First-principles data

Crystal; Symmetry; Case; experimental value; Method; Volume [Å³ per atom]
ZrCuSn; P-6m2; -; -; rSCAN; 18.8
MnFeIn2; Fm-3m; -; -; PET-OMat-S (machine-learned potential); 16.9
Y2ScGaN4; Pmmm; -; -; PET-MAD-S 1.6 (machine-learned potential); 12.8
SnPb3S3Se; R3m; -; -; HISS; 26.5
Bi2S2BrI; Pmm2; -; -; rev-vdW-DF2; 33.9
NaSrTlCl6; P312; -; -; GGA-PBEsol; 28.8
fcc Zr; -; -; Zr (Im-3m): volume = 23.72 Å³/atom (diffraction); LDA; 21.6
In2Al2PAs3; R3m; -; -; LDA; 24.5
Zr2InN; R-3m; -; -; rev-vdW-DF2; 17.6
ScAgF4; P4/mmm; -; -; r2SCAN+D3(BJ)-ATM; 12.5
NaCl-type MgSe; -; pressure: 6 GPa; -; WC; 18.8
MgAs2; P2_1/m; -; -; GGA-PBEsol; 19.5
Sc2SnAs; R-3m; -; -; LDA; 21.2
CdHgZn2Te4; Cm; -; -; Stillinger-Weber (force field); 31.0
Sc2SnO5; Cmc2_1; -; -; rigid-ion Morse (force field); 12.1
TbCuP2; I-4m2; -; -; r²SCAN; 17.6
LaAgInGa2; Imm2; -; -; r²SCAN; 22.2
tetragonal BaWO4; -; -; -; GGA-PBEsol; 16.4
half-Heusler ScRhTe; -; +0.75% equibiaxial strain in (001); -; TPSSh; 20.6
CdHg5Se3Te3; P3m1; -; -; Stillinger-Weber (force field); 30.9
Ga3AlAs2Bi2; Pmm2; -; -; GGA-PBEsol; 27.0
Mo3IrCuAl3; P3m1; -; -; PET-OMAD-S (machine-learned potential); 15.4
MgHgS2; I41/amd; -; -; MACE-MPA-0 (machine-learned potential); 20.6
Sr4ZnO5; I4; -; -; GGA-PBEsol; 15.6